| Compound | Symmetry | System | Method | Remark | Result | observed |
|---|---|---|---|---|---|---|
| ordered Na0.25Li0.75AuBr2 | R-3m, No. 166 | (0001)-plane biaxial strain: -1.2% | HSE06 | - | calculated bandgap energy 3.92 eV | - |
| Ac2SiI2 | P-3m1, No. 164 | (0001)-plane biaxial strain: -1% | rMS-RPBEl | - | electron effective mass 0.32 m_0 | - |
| Co3Zn2Ga | P-3m1, No. 164 | - | LDA | - | density of states within about 0.2 eV of the Fermi energy 1.120 states/eV per atom | - |
| MnPt2Sb | Fm-3m, No. 225 | - | r2SCAN | without LO-TO splitting | highest optical phonon frequency at Γ 172 cm-1 | - |
| ordered Hg0.25Zn0.75S | P3m1, No. 156 | (0001)-plane biaxial strain: -1% | evGW0@r2SCAN | - | calculated bandgap energy 2.01 eV | - |
| D019 Fe3Ge | - | (0001)-plane biaxial strain: -3.6% | PBEsol | - | density of states within about 0.2 eV of the Fermi energy 1.015 states/eV per atom; spin polarization near the Fermi level -4.77 %; maximum local spin moment 1.874 Bohr magnetons; MCA energy (positive for easy-axis anisotropy) 0.086 meV/atom; uniaxial magnetocrystalline anisotropy constant Ku (positive for easy axis) 1.262 MJ/m³; μ_orb of the most magnetic element 0.046 Bohr magnetons | unstrained Fe3Ge (hexagonal kagome, Mn3Sn type, P63/mmc): ordered moment 2 μB (for Fe) |
| Pb2Li2STeF2 | P4mm, No. 99 | - | TASK | - | mh* (harmonic average over directions) 0.515 m_0; median photon energy of the optical transitions 6.094 eV | - |
| MnRu2Ga | R-3m, No. 166 | (10-10)-plane biaxial strain: +0.75% | PBEsol | - | net spin moment 0.00 μB/atom | - |
| cadmium manganite (CdMn2O4) | Imma, No. 74 | - | HSE03 | - | net spin moment 0.29 μB/atom | - |
| MgSnZnSe3 | P3m1, No. 156 | - | HSE06 | doubtful: it includes the strain energy of another functional's geometry | formation energy per atom -0.74 eV atom⁻¹ | - |
| ScSb3Se4Te2 | Cm | -3% uniaxial strain along [010] | r2SCAN+rVV10 | - | electron effective mass 0.32 m_0 | - |
| Mg2AgAlTe4 | I-42m, No. 121 | - | DSH | - | calculated smallest valence-to-conduction band gap at the same k-point 2.959 eV | - |